Simulation summary

compound, space group, system, method, remark, computed band gap [eV], expt.
BaSeS₃, No. 11, "(001) facet, 13.6-Å-thick slab", PBE0@PBE, -, 2.7, -
HfZrTi₂S₈, No. 1, -, DFT-PBEsol, -, 0.5, -
SbBr₃, No. 12, "two-dimensional crystal, 4-layer stack", hybrid DFT (HSE06), -, 2.9, -
L12 AlCu3, Pm-3m, "(111) surface, 4.3 Å film", DFT-PBE, doubtful: the gap is so narrow that the bands may be crossed or inverted, 0.0, -
Ru2GeSi, P21, -, DFT-PBE, doubtful: the gap is so narrow that the bands may be crossed or inverted, 0.1, "RuSi0.5Ge0.5 (alloy, P213): band gap 0.2 eV (electrical transport)"
LiSi₂N₃, No. 36, -, DFT-PBE, -, 5.1, "optical gap 6.4 eV (the energy of exciton creation, at an unstated temperature, by diffuse reflectance)"
ilmenite MgTiO₃, -, -, DFT (LDA), -, 3.6, band gap 3.7 eV (298 K)
SnSiGeO₆, No. 1, -, hybrid DFT (HSE06), -, 4.8, -
Ge₃Si₃N₈, No. 166, -, revPBE, -, 2.5, -
PtPdSe₂S₂, -, two-dimensional crystal, DFT-PBEsol, -, 1.3, -
HgZnS2, P3m1, "(11-20) surface, 3.9 Å film", AM05, -, 2.7, -
CaZn3F8, Pm-3m, -, DFT-PBEsol, -, 3.7, -
HfCoSi, No. 216, "(110) facet, 6.1-Å-thick slab", DFT-PBE, -, 0.0, -
B1 AlN, -, -, HSE06@PBE, -, 6.0, "AlN (phase not stated): band gap 6.09 eV (10 K, strain-free)"
CuI, P3m1, "sheet, 3 layers", DFT (LDA), -, 1.7, "bulk CuI (zincblende, F-43m): band gap 3.1 eV"
CdZn5O6, R3, -, DFT (LDA), -, 0.4, -
fcc Yb, No. 225, "(001) facet, 5.4-Å-thick slab", hybrid DFT (HSE06), 4f levels left out, 0.0, "bulk Yb (Fm-3m): band gap 0 eV (a metal, no gap)"
LaAu₂Sn, No. 225, -, DFT-PBE, -, 0.0, -
SnO, No. 31, "two-dimensional crystal, 4-layer stack", HSE06@PBE, -, 2.3, "SnO (P4/nmm): optical gap 4.2 eV (nanostructure, 1 layer, electron energy-loss onset)"
rock-salt InN, No. 225, -, PBE0, -, 1.4, InN (P63mc): band gap 0.7 eV (photoluminescence)
NaTl-type LiCd, Fd-3m, "(111) surface, 11.6 Å film", WC, -, 0.0, -
cubic LiI, -, -, LAK, -, 5.4, band gap 6.1 eV (NaCl structure)
Cd4Se2STe, Pmm2, -, HSE06+D3(BJ), -, 1.3, -
MgO, -, "(001) facet, 6.3-Å-thick slab", PW91, -, 3.5, bulk MgO (Fm-3m): band gap 7.8 eV (direct)
CsCl, -, "(001)-cut slab, ca. 14 Å thick, outermost cesium exchanged for rubidium", hybrid DFT (HSE06), -, 5.9, -
wurtzite AlP, -, "(101̄0) facet, 13.4-Å-thick slab", hybrid DFT (HSE06), -, 2.5, bulk AlP (F-43m): band gap 2.45 eV (300 K)
gray tin (Sn), -, "(110) facet, 11.6 Å thick hydrogen-passivated film", PW91, doubtful: the gap is so narrow that the bands may be crossed or inverted, 0.0, "bulk Sn (α, Fd-3m): band gap 0.0 eV (300 K)"
GaAl₃PSb₃, No. 8, "(010) facet, 8.5-Å-thick slab", hybrid DFT (HSE06), -, 1.4, -
In₂Ga₃As₅, No. 160, -, r2SCAN+D3(BJ), -, 0.2, "Ga0.6In0.4As (alloy, F-43m): band gap 0.9 eV (polycrystal, direct, n-type, extrapolated to 0 K, optical absorption)"
ZrO2, P42/nmc, "(100) surface, 3.6 Å film", DFT-PBE, -, 3.6, "bulk ZrO2 (tetragonal, P42/nmc): band gap 5.8 eV"
ScBi₂FeO₆, No. 146, -, DFT-PBEsol, not the ground state, 0.9, -
Li2CuAgS2, P-4m2, -, hybrid DFT (HSE06), -, 1.5, -